At the DFT-PBEsol level, orthorhombic CoNiSi2 (Pmc21, orthorhombic) ((001)-plane biaxial strain: -0.8%) shows a volume of 11.5 Å³ per atom.

According to DFT-PBEsol, hexagonal MnTe (P63/mmc, hexagonal) ((11-20)-plane biaxial strain: +3%) has a net magnetic moment of 0.00 μB per atom.

At the PBE+D3(BJ) level, monoclinic W3MoS2Se6 (Pm, monoclinic) (+3% strain applied along the [010] axis) shows a calculated smallest direct gap of 1.160 eV.

According to DFT-PBEsol, a nanosheet of As2Te3 has a lowest optical phonon at the zone centre (negative if imaginary) of 37.07 cm⁻¹.

According to PBE+D3(BJ), rhombohedral InBi3Te3 (R3m, rhombohedral) ((0001)-plane biaxial strain: +2%) has a calculated band gap of 0.00 eV.

At the PET-OMAD-S+D3(BJ) (machine-learned potential) level, NaSbF6 (Fm-3m) (+0.8% uniaxial strain along [110]) shows an energy relative to the unstrained cell of 0.045 meV/atom and a uniaxial stress, positive in tension of 0.107 GPa.

According to DFT-PBEsol, alpha-Ti3AlC2 has a formation energy of -0.83 eV per atom.

In the lab, MnO2 (P42/mnm) shows an ordered moment of 2.34 μB (for Mn). At the DFT (LDA) level, tetragonal MnO2 (I41/amd, tetragonal) (remark: not the ground state) shows a largest spin moment on one atom of 2.929 μB.

At the DFT-PBE level, tetragonal LiScHfZrO6 (I-4, tetragonal) (remark: doubtful) shows a mean electron effective mass of 3.03 electron masses.

According to vdW-DF, orthorhombic Co5Ni3Ge4 (Pmm2, orthorhombic) has a net magnetic moment of 0.00 μB per atom.

According to PET-OMat-S (machine-learned potential), orthorhombic NbTi3O8 (Immm, orthorhombic) has a volume of 11.1 Å³ per atom.

According to r2SCAN+D3(BJ), FeOCl-type ZrNBr has a longest distance from Zr to its first shell of neighbours of 2.148 Å.

According to DFT-PBEsol, cubic Si4GeC3 (P-43m, cubic) (remark: doubtful) has a density of states within about 0.2 eV of the Fermi level of 0.118 states/eV per atom.

According to DFT-PBEsol, MnTaO2S2 (Pm) (at 8 GPa) has a density of states within about 0.2 eV of the Fermi level of 0.467 states/eV per atom, a spin polarisation near the Fermi level of -4.52 % and a largest spin moment on one atom of 2.833 μB.

According to DFT-PBEsol, Zn5S4Se (R3m) has a calculated smallest direct gap of 1.527 eV.

As measured, HgTe (zincblende, F-43m) has a band gap of 0.0 eV (298 K, zero-gap, direct). At the GW (G0W0@PBE) level, cinnabar HgTe shows a calculated band gap of 0.75 eV.

At the rev-vdW-DF2 level, tetragonal CdSnS2 (P4mm, tetragonal) (at 0.5 gigapascals) (remark: doubtful) shows a density of states within about 0.2 eV of the Fermi level of 0.159 states/eV per atom.

According to DFT (LDA), Ba2PbSnO6 (Fm-3m) has a lowest optical phonon at the zone centre (negative if imaginary) of -113.2 cm⁻¹.

At the r2SCAN+rVV10+SOC level, trigonal LaIn2N3 (P-3m1, trigonal) (remark: without LO-TO splitting) shows a highest zone-center phonon frequency of 546 cm⁻¹.

According to DFT-PBE, a nanosheet of VAsBr (remark: doubtful) has an electron affinity of 3.96 eV.

At the SevenNet-l3i5 (machine-learned potential) level, cubic Cd4Te3Se (P-43m, cubic) ((111)-plane biaxial strain: -0.5%) shows an energy relative to the unstrained cell of 0.350 meV/atom and a mean in-plane stress, positive in tension of -0.324 GPa.

According to DFT-PBEsol, tetragonal Ca2ZnO2Cl2 (I4/mmm, tetragonal) (at 15 gigapascals) has a change in volume of -13.39 %.

When Cu (Fm-3m) is measured, the volume is 11.79 Å³/atom (293 K, diffraction). According to EAM (force field), 4H-Cu (P63/mmc, hexagonal) has a volume of 11.9 Å³ per atom.

At the DFT (LDA) level, trigonal Bi2Se (P-3m1, trigonal) ((0001)-plane biaxial strain: +0.5%) shows a density of states within about 0.4 eV of the Fermi level of 0.526 states/eV per atom.

At the GFN1-xTB (tight binding) level, rhombohedral SnGe3 (R3m, rhombohedral) ((11-20)-plane biaxial strain: +1%) shows a volume of 26.5 Å³ per atom.

When S (Fddd) is measured, the volume is 25.76 Å³/atom (298 K, diffraction). At the DFT (LDA) level, trigonal S (P3121, trigonal) shows a volume of 21.2 Å³ per atom.

At the DFT-PBE level, Mn3PdNi4 (Cmmm) shows a largest spin moment on one atom of 3.538 μB.

At the rSCAN level, a nanosheet of AlIn4GaTe3Se3 (isotropic in-plane strain of -0.75%) (remark: doubtful) shows an electron affinity of 3.75 eV.

In the lab, unstrained CoAl (Pm-3m) shows a band gap of 0 eV (metallic, no gap). At the DFT-r2SCAN level, CsCl-type CoAl (+1.5% strain applied along the [111] axis) shows a calculated band gap of 0.00 eV.

According to PET-MAD-S 1.6 (machine-learned potential), Cd2Zn2Se3Te (Pmm2) (+1.2% shear strain between [001] and [010]) (remark: without LO-TO splitting) has a highest zone-center phonon frequency of 206 cm⁻¹.

According to SevenNet-l3i5 (machine-learned potential), trigonal Hf8Al4CN3 (P-3m1, trigonal) has a bulk modulus of 144 GPa.

At the DFT-r2SCAN level, monoclinic Ta5NbN3 (Cm, monoclinic) (+2% biaxial strain parallel to (001), zero out-of-plane strain) shows a mean distance to the nearest neighbour of 2.175 Å, a shortest distance from N to its first shell of neighbours of 2.168 Å and a longest distance from N to its first shell of neighbours of 2.208 Å.